In experiments on Mn15Si26 (I-42d), a = 5.525 Å (298 K). We ran r²SCAN+D3 on manganese silicide (Mn15Si26) in I-42d and found that its lattice constant a is 5.423 Å and its lattice constant c is 63.987 Å.
When molybdenum germanide (Mo5Ge3) in P6_3/mcm is calculated with r²SCAN0, the lattice constant a is 7.395 Å and the lattice constant c is 5.054 Å.
Experimentally, Gd2Ba3P4S16 (Pbcn) has a = 19.127, b = 10.28, c = 12.648 Å (293 K, diffraction, on the paper's own axes). We ran PBE on Gd2Ba3P4S16 in Pbcn and found that its lattice constant a is 19.435 Å, its lattice constant b is 10.454 Å and its lattice constant c is 12.850 Å.
When Li2Mo2O11Se2 in Pmn2_1 is calculated with PBE+D3, the lattice constant a is 8.307 Å, the lattice constant b is 16.701 Å and the lattice constant c is 19.273 Å.
In the lab, FeTi (Pm-3m) shows a = 2.976 Å. When B2 FeTi is calculated with rVV10, the lattice constant a is 2.964 Å.
When MnCo2Si (Fm-3m) is measured, a = 5.645 Å. When L21 MnCo2Si is calculated with r²SCANh, the lattice constant a is 5.577 Å.
Experiment gives MgI2 (P-3m1) a = 4.14 Å (CdI2 type). When CdI2-type MgI2 in P-3m1 is calculated with revPBE+D3, the lattice constant a is 4.100 Å and the lattice constant c is 6.749 Å.
Experimentally, NiHoSb (F-43m) has a = 6.262 Å (diffraction). We ran PBE on half-Heusler NiHoSb and found that its lattice constant a is 6.334 Å.
Experimentally, NbZnLiO4 (P4322) has a = 6.098 Å (tetragonally distorted spinel). When tetragonal spinel NbZnLiO4 is calculated with B3LYP, the lattice constant a is 6.128 Å and the lattice constant c is 8.464 Å.
Experiment gives CdEr2S4 (Fd-3m) a = 11.1 Å (experimental value from ICSD). When spinel CdEr2S4 is calculated with rev-vdW-DF2, the lattice constant a is 11.135 Å.
In experiments on CdCr2Se4 (Fd-3m), a = 10.755 Å (spinel). We ran optB86b-vdW on spinel CdCr2Se4 in Fd-3m and found that its lattice constant a is 10.780 Å.
In the lab, TlS (I4/mcm) shows a = 7.81 Å (B37). When tetragonal TlS in I4/mcm is calculated with HSE06+D3, the lattice constant a is 7.673 Å and the lattice constant c is 6.779 Å.
Experimentally, CdO (Fm-3m) has a = 4.695 Å (cubic). When rock-salt CdO is calculated with vdW-DF-cx, the lattice constant a is 4.698 Å.
In the lab, CaB6 (Pm-3m) shows a = 4.153 Å (CaB6 type). We ran LAK on calcium boride (CaB6) in Pm-3m and found that its lattice constant a is 4.148 Å.
We ran HSEsol on magnesium indium sulfide (MgIn2S4) in Imma and found that its lattice constant a is 7.594 Å, its lattice constant b is 7.498 Å and its lattice constant c is 10.622 Å.
In experiments on Al3Y (P63/mmc), a = 6.276, c = 4.582 Å (Ni3Sn type, single crystal, X-ray diffraction). When D019 Al3Y in P6_3/mmc is calculated with B3LYP, the lattice constant a is 6.343 Å and the lattice constant c is 4.650 Å.